First-principles data

Ca4AsSe2Cl (I4/mmm) by SCAN+rVV10 -> volume 25.8 Å³ per atom
Pu2Ir (P-62m) by PET-OMat-S (machine-learned potential) -> volume 23.3 Å³ per atom
Pt2CuAl (Cmmm) by r2SCAN+D3(BJ)-ATM -> volume 13.7 Å³ per atom
Pd9InSn2 (P4/mmm) by SevenNet-0 (machine-learned potential) -> volume 16.6 Å³ per atom
chalcopyrite ZnSnP2 (I-42d), +1% biaxial strain in the (110) plane by SG4 -> volume 22.5 Å³ per atom
C18H10F6 (P-1) by DFT-LDA -> volume 9.2 Å³ per atom [experiment: volume = 10.45 Å³/atom (183 K, diffraction)]
LuAlTa2O8 (P2) by DFT (PBEsol) -> volume 11.3 Å³ per atom
Ba4Al6O12Se (I-43m) by r2SCAN meta-GGA -> volume 18.9 Å³ per atom
NaTi2O4 (Imm2) by r2SCAN meta-GGA -> volume 12.0 Å³ per atom [experiment: NaTi2O4 (Pnma): volume = 10.51 Å³/atom (diffraction)]
BaNiPb3 (I4mm) by HSE06 hybrid DFT -> volume 28.0 Å³ per atom
Hf2O3 (C2/m), +1.5% uniaxial strain along [010] by PET-OMAD-S (machine-learned potential) -> volume 12.6 Å³ per atom
Sn3Si (Imm2), at 1.5 GPa by GFN1-xTB (tight binding) (remark: doubtful: this method may have relaxed the cell to another structure than the given one) -> volume 28.4 Å³ per atom
Sc4PtCu2Ga (R-3m) by HSE12s -> volume 17.9 Å³ per atom
Ir4AgCu (Amm2), -2.4% uniaxial strain along [010] by DFT (PBEsol) -> volume 13.9 Å³ per atom
Mo5Ni4 (I4/mmm) by DFT (PBEsol) -> volume 13.1 Å³ per atom
Ni5FeCo4 (P4/mmm) by SevenNet-l3i5 (machine-learned potential) -> volume 11.0 Å³ per atom